Calculated properties

[PET-OMat-S (machine-learned potential)] MgSe in F-43m, on the lattice of MgS: bulk modulus B0 = 82 GPa [expt.: MgSe (Fm-3m): bulk modulus 62.8 GPa (powder, energy-dispersive X-ray diffraction under pressure)]
[PET-OMat-S (machine-learned potential)] cubic AlNiRhRu in F-43m (remark: without LO-TO splitting): highest-frequency Γ mode without LO–TO splitting = 313 cm-1